MoSi2-type Ti2Pd (I4/mmm) was studied in BEEF-vdW, where its volume equals 16.3 Å³/atom. As measured, Ti2Pd (I4/mmm) has a volume of 16.00 Å³/atom (diffraction). Within vdW-DF2, InTaO4 (F-43m) is found to have an enthalpy of formation of -2.33 eV atom⁻¹.